Simulation summary

Crystal, Symmetry, System, Theory, Remark, Theoretical band gap [eV], measured
SO3, #14, -1% strain applied along the [001] axis, HSE06+D3(BJ), -, 7.48, -
Ba3In2O6, #139, -, r²SCANh, -, 2.00, "band gap = 2.8 eV (tetragonal, powder)"
ScNiNS, #123, -, r2SCAN, "doubtful: a missing or small moment may come from starting with too little spin, or none", 0.00, -
ZrTiMn2Co2, #7, -, LDA, -, 0.00, -
Al2Se3S2, #8, +1% strain applied along the [010] axis, r²SCAN0, -, 3.58, -
Co5Ga4Al, #123, -0.75% strain applied along the [110] axis, r²SCAN+rVV10, -, 0.00, -
NiAs-type NiS, -, -, r2SCAN, -, 0.00, "band gap = 0.15 eV (hexagonal NiAs-type, low-temperature phase, single crystal, optical reflectivity)"
C12H4Cl4S4, P21/c, at 2 GPa, DD-RSH-CAM, -, 4.24, -
Cu6SnMoS8, #216, -, r2SCAN, -, 0.84, -
Cs2InCl5, #123, +1% strain applied along the [100] axis, TPSS, -, 3.34, -
Ba2ZnAg3Sn4, #115, -, r2SCAN, -, 0.00, -
YSi3, #221, -, GAM, -, 0.00, -
ZnAl2O4 spinel, -, under +1.5% shear between [001] and [110], MN12-SX, -, 5.91, -
Mg2Pd5Ag3Au2, #8, P = 5 GPa, HSE06, -, 0.00, -
Fe5MnPt6, #71, -, r2SCAN, not the ground state, 0.00, -
Sn6CSe2, #12, -, LDA, -, 0.00, -